Calculated properties

| Crystal | Symmetry | Case | Method | Remark | Result | measured |
|---|---|---|---|---|---|---|
| monoclinic FeAgRb4F8 | C2/m | under uniaxial strain of -1% in the [010] direction | SevenNet-l3i5 (machine-learned potential) | not the ground state | mean atomic volume 19.7 Å^3/atom | - |
| hexagonal MoSi2 | - | - | MACE-MPA-0 (machine-learned potential) | - | mean atomic volume 13.5 Å^3/atom | MoSi2 (I4/mmm): volume = 13.42 Å³/atom (diffraction) |
| orthorhombic ordered In0.5Ga0.5S | I222 | - | PBE | doubtful: the gap is so narrow that the bands may be inverted | electron effective mass 0.36 mₑ | - |
| rutile WO2 | P4_2/mnm | under biaxial strain of -1.5% in the (001) plane | LDA | - | mean atomic volume 10.6 Å^3/atom | unstrained WO2 (P21/c): volume = 11.09 Å³/atom (diffraction) |
| trigonal ordered InSe0.5S0.5 | P-3m1 | - | PBE+D3(BJ) | doubtful | direction-averaged optical dielectric constant 7.913; long-wavelength index of refraction (isotropic average) 2.813 | - |
| trigonal Cu2AgSb | P3m1 | ε = +1.5% along [11-20], all other strain components zero | LDA | - | DOS within ~0.4 eV of E_F 0.364 states/eV per atom | - |
| KScPb2O6 | Amm2 | at 8 GPa | PW91 | - | mean atomic volume 14.9 Å^3/atom | - |
| orthorhombic Pb5Zn3O8 | Imm2 | - | PBEsol | doubtful | directionally averaged hole effective mass (harmonic mean) 1.183 mₑ | - |
| hexagonal ordered AlSe0.5S0.5 | P-6m2 | fixed Ga2SeS cell | GW (G₀W₀@PBEsol) | - | calculated band gap 1.93 eV | - |
| rhombohedral GaLiO2 | R-3m | fixed LiInO2 cell | PBE0@PBE | - | calculated smallest valence-to-conduction band gap at the same k-point 4.465 eV | GaLiO2 (Pna21): optical gap = 5.6 eV (at an unstated temperature, on a sample made by ion exchange) |
| thortveitite-type In2Ge2O7 | C2/m | +0.5% uniaxial strain along [001] | PET-OMat-S (machine-learned potential) | - | strain energy 0.128 meV atom⁻¹; tension-positive uniaxial stress 0.628 GPa | - |
| AuCuMg2Si2 | F222 | - | vdW-DF | - | DOS within ~0.2 eV of E_F 0.393 states/eV per atom | - |
| tetragonal InSc2Y2N5 | I4/mmm | under biaxial strain of -0.5% in the (001) plane | SevenNet-l3i5 (machine-learned potential) | - | mean atomic volume 13.2 Å^3/atom | - |
| BiAsSe2Te | - | 2D sheet | HSE06@PBE | doubtful | electron affinity (EA) 4.72 eV | - |
| monoclinic HfSiO4 | P2_1 | - | r2SCAN | - | mean atomic volume 20.1 Å^3/atom | HfSiO4 (I41/amd): volume = 10.73 Å³/atom (diffraction) |
| monoclinic ordered ZnS0.5Se0.5 | Cm | under biaxial strain of +1% in the (100) plane | r2SCAN | - | electron effective mass 0.16 mₑ | - |
| tetragonal LiNiLa2Sb4 | P-4m2 | under biaxial strain of +2% in the (100) plane | r2SCAN | - | calculated band gap 0.00 eV | - |
| Mn2Ni4MgSi | R-3m | - | PBEsol | - | mean atomic volume 11.7 Å^3/atom | - |
| hexagonal Bi2Ag3Rb3 | P-6m2 | - | PBE | - | calculated band gap 0.00 eV | - |
| orthorhombic Bi4O4TeSe | Cmmm | under uniaxial strain of +1% in the [010] direction | PBE | - | calculated band gap 0.15 eV | - |
| rhombohedral PbSb2S2Te2 | R-3m | - | rVV10 | - | lowest zone-center optical phonon frequency (negative if imaginary) 30.58 cm-1 | - |
| orthorhombic RuWHf2N4 | Pmmm | - | PBE | doubtful | formation energy per atom -0.69 eV atom⁻¹ | - |
| trigonal AlGa4InN6 | P3m1 | - | GFN1-xTB (tight binding) | - | VRH shear modulus G 46.50 GPa; aggregate Young's modulus Y (VRH) 119.8 GPa; elastic stiffness constant C11 161.4 GPa; elastic stiffness constant C12 63.49 GPa; elastic stiffness constant C13 52.55 GPa; elastic stiffness constant C33 191.5 GPa | - |
| TiSiO4 | P-421m | - | WC | - | calculated band gap 1.56 eV | - |